Simulation summary

r2SCAN gives MgCu2SiS2Se2 [C2] a volume of 20.2 Å³ per atom. PBEsol predicts that La2Ti4Pd3Rh [Amm2] (remark: doubtful: it relaxed to a cell whose proportions differ from the given one's by over 8%) has a volume of 19.9 Å³ per atom. r²SCAN+rVV10 gives ScZr4Tl [Cmmm] a volume of 22.8 Å³ per atom. HSE06 gives AgPt5 [C2/m] a volume of 15.4 Å³ per atom. MACE-MPA-0 (machine-learned potential) gives Zr₂VCN [C2] a volume of 13.2 Å³ per atom. AM05 gives MgGeN₂ [R3m] (+0.5% [0001] uniaxial strain) a volume of 12.3 Å³ per atom. PBEsol gives GeSn₄C [Cm] a volume of 25.4 Å³ per atom. mBEEF gives MgHfO3 [Cmcm] a volume of 10.9 Å³ per atom. mBEEF gives RbMg₃ZnPAs₂ [Pmm2] a volume of 24.6 Å³ per atom. PBEsol predicts that MgV₂O₆ [C2/m] (under biaxial strain of -0.8% in the (001) plane) (remark: doubtful: this method may have relaxed the cell to another structure than the given one) has a volume of 13.1 Å³ per atom. In experiments on unstrained MgV2O6 (C2/m), the volume is 11.28 Å³/atom (diffraction). PET-OMAD-S+D3(BJ) (machine-learned potential) predicts that InGaZnO₄ [R3m] has a volume of 11.5 Å³ per atom. PBEsol predicts that L12 PtNi₃ [Pm3̄m] (under biaxial strain of -2% in the (110) plane) has a volume of 11.4 Å³ per atom. r²SCAN+rVV10 predicts that V₂Nb₂CN₃ [P4mm] has a volume of 9.9 Å³ per atom. HSE06+D3 gives AlCl₃ [R3̄] (at 1.5 GPa) a volume of 21.3 Å³ per atom. Experimentally, AlCl3 (C2/m) at ambient pressure has a volume of 22.09 Å³/atom (diffraction). PET-OMAD-S (machine-learned potential) gives AlB₂P₃ [P3m1] (at 4 GPa) a volume of 13.7 Å³ per atom. PBEsol+D3 gives BaSnF₆ [R3̄m] (+1% [112̄0] uniaxial strain) a volume of 15.1 Å³ per atom.